Computed values

We ran PBEsol on Fe2AsBr (P-6m2) (at 10 GPa) and found that its mean Fermi velocity is 2.267 10⁵ m/s and its largest spin moment on one atom is 1.819 μB.

When CGe4 (I-4m2, #119) is calculated with PET-MAD-S 1.6 (machine-learned potential), the elastic constant C44 is 67.09 GPa, the Poisson's ratio (Hill average) is 0.251, the Vickers hardness (empirical estimate) is 8.847 GPa, the longitudinal speed of sound in a polycrystal is 5.603 km/s, the transverse speed of sound in a polycrystal is 3.230 km/s and the elastic Debye temperature is 408.2 K.

We ran Tersoff (force field) on hexagonal-diamond Ge (P63/mmc, #194) and found that its shear modulus (Hill average) is 58.08 GPa, its Young's modulus (Hill average) is 138.8 GPa, its elastic constant C11 is 156.7 GPa, its elastic constant C12 is 39.43 GPa, its elastic constant C13 is 31.26 GPa and its elastic constant C33 is 164.9 GPa. Measurements on Ge (Fd-3m) find a Young's modulus of 130 GPa. Measurements on Ge (cubic, Fd-3m) find a shear modulus of 53.82 GPa (298 K).

We ran PBEsol on ordered MgS0.5Te0.5 (R3m, #160) and found that its bulk modulus is 44 GPa.

When GeMoSi3Ti3 (Pm, #6) (uniaxial [100] strain of -1%) is calculated with PBEsol (remark: doubtful: it relaxed to a cell whose proportions differ from the given one's by over 8%), the density of states within about 0.2 eV of the Fermi level is 0.583 states/eV per atom, the energy relative to the unstrained cell is 0.755 meV/atom and the uniaxial stress, positive in tension is -1.633 GPa.

When BiCuO2 (P4mm, #99) is calculated with PBE, the elastic constant C13 is 27.39 GPa, the elastic constant C33 is 36.41 GPa and the elastic constant C44 is 6.88 GPa.

We ran r²SCAN on SrPbZr2O6 (Pmm2) (-1.6% biaxial strain in the (010) plane) and found that its theoretical band gap is 3.81 eV.

When a sheet of SnS2 is calculated with LDA, the theoretical band gap is 1.48 eV.

We ran PW91 on an isolated sheet of H2MnO2 (isotropic in-plane strain of -1%) and found that its lowest optical phonon at the zone centre (negative if imaginary) is 232.5 cm⁻¹.

When Na2CoNiO4 (Pc) is calculated with r²SCAN, the magnetic moment is 0.88 μB per atom.

When Ba2O6SbV (P4/mmm, #123) (AFM, alternating (100) planes) is calculated with PBE, the magnetic moment is 0.00 μB per atom.

We ran GFN1-xTB (tight binding) on AsIn (+5.4% [001]/[110] shear strain) and found that its energy relative to the unstrained cell is 4.794 meV/atom and its shear stress is 1.026 GPa.

We ran PBEsol on BiCrO3 (R32, #155) (uniaxial [0001] strain of -2%) (remark: without LO-TO splitting) and found that its highest zone-center phonon is 607 cm⁻¹.

We ran GW (G0W0 from PBE) on KS2Sb (R-3m, #166) and found that its theoretical band gap is 1.56 eV. As measured, KS2Sb (C2/c) has a band gap of 1.67 eV (polycrystal, 300 K, database entry flagged as not calculated).

When a sheet of In2GaAl3S9 (on the lattice of In2GaSb3S9) is calculated with HSEsol, the theoretical smallest direct gap is 2.927 eV.

We ran SCC-DFTB (tight binding) on R8 Si (R-3) (+2% biaxial strain in the (0001) plane) and found that its volume is 18.6 Å³ per atom. Measurements on unstrained Si (Fd-3m) find a volume of 20.02 Å³/atom (diffraction).